HSE06 predicts that BaEuIr2Ge6 (Amm2) has a cell volume per atom of 20.5 Å³/atom. HSE06 predicts that Ba2PdPtTe2 (Pc) has a cell volume per atom of 29.2 Å³/atom. Experimentally, ZrAs (P63/mmc) has a volume of 20.16 Å³/atom (diffraction). PBEsol predicts that TiP-type zirconium monoarsenide (initial structure: P63/mmc) has a cell volume per atom of 19.9 Å³/atom. MS2 predicts that yttrium platinum borocarbide (I4/mmm) has a cell volume per atom of 12.7 Å³/atom. r2SCAN gives ordered CaHf0.5Zr0.5Sb0.5P1.5 (Pm) ((001) plane strained biaxially by -1%) a cell volume per atom of 22.5 Å³/atom. PET-OMAD-S (machine-learned potential) predicts that ordered In0.25Al0.75N (Amm2) ((001) plane strained biaxially by -1.5%) has a cell volume per atom of 11.5 Å³/atom. r2SCAN+D3(BJ)-ATM+SOC gives MgZn2SeTe2 (Imm2) a cell volume per atom of 27.6 Å³/atom. PBEsol predicts that ordered BeSn0.5Ge0.5BiAs (C2) has a cell volume per atom of 24.7 Å³/atom.